DFT results

Compound  Space group  System  Method  Remark  Result  expt.
Ag2NaSbS4  No. 121  -  PET-OMAD-S (machine-learned potential)  without LO-TO splitting  ω_max(Γ) 350 1/cm  -
Co3Cr  No. 166  -  BLYP  -  calculated energy gap 0.00 eV  -
GaFe2Mn  No. 139  -  DFT-r2SCAN  -  magnetic moment per atom 0.79 μB per atom  -
MoWSi4  No. 12  -  DFT-PBEsol  -  mean atomic volume 13.3 Å^3/atom  -
strontiofluorite (strontium fluoride)  -  biaxial ε∥ = +0.5%, (110) plane  WC  -  calculated smallest valence-to-conduction band gap at the same k-point 7.162 eV  -
HfZr  P-6m2  at 3 GPa  DFT (LDA)  -  N(E) within ~0.2 eV of EF 0.938 states/eV per atom; avg. Fermi velocity vF 2.970 10⁵ m/s  -
Zr3N2O3  No. 36  -  HSE06@PBE  -  calculated energy gap 4.27 eV  -
SnTiBa2O6  No. 123  biaxial ε∥ = +1%, (001) plane  CHGNet 0.3.0+D3(BJ) (machine-learned potential)  -  mean atomic volume 13.8 Å^3/atom  -
Ag3CsO2  No. 164  -  SevenNet-l3i5 (machine-learned potential)  -  formation enthalpy -0.41 eV per atom  -
BiNbSe4  Cmmm  -  RPBE  -  calculated energy gap 0.00 eV  -
Ti3WSi2Ge2  No. 6  biaxial ε∥ = -1.2%, (001) plane  DFT-r2SCAN  -  calculated energy gap 0.00 eV  -
zinc blende gallium phosphide  -  under uniaxial strain of -2% in the [110] direction  DFT-PBEsol  -  ρ_calc 4.194 g/cm^3; mean nearest-neighbor separation 2.342 Å; distance from gallium to the closest atom in its first coordination shell 2.342 Å; longest Ga–neighbour distance in the first coordination sphere 2.355 Å; average transverse strain 0.458 %  unstrained GaP (F-43m): density 4.13 g/cm³ (theoretical density)
W3MoO12  Pmm2  -0.75% biaxial strain in the (100) plane  HSE06@PBE  -  calculated smallest valence-to-conduction band gap at the same k-point 2.012 eV  -
SnZnSc2O6  No. 187  -  DFT-PBE  -  CBM effective mass 0.37 m0  -
romarchite (tin monoxide)  -  biaxial ε∥ = +0.8%, (001) plane  DFT (LDA)  -  mean atomic volume 16.9 Å^3/atom  unstrained SnO (P4/nmm): volume 17.48 Å³/atom (diffraction)
AlAgSeS  No. 24  biaxial ε∥ = -3%, (001) plane  DFT-PBEsol  -  strain energy 8.239 meV atom⁻¹; average in-plane stress (σxx + σyy)/2 (tensile > 0) -1.959 GPa  -